PBE+rVV10L run on alpha-germanium monoselenide (Pnma), nanosheet, 1 layer finished: ionization potential (IP) = 4.48 eV [observed: GeSe (orthorhombic (GeS-type, Pnma)): ionisation energy = 5.47 eV (photoemission)]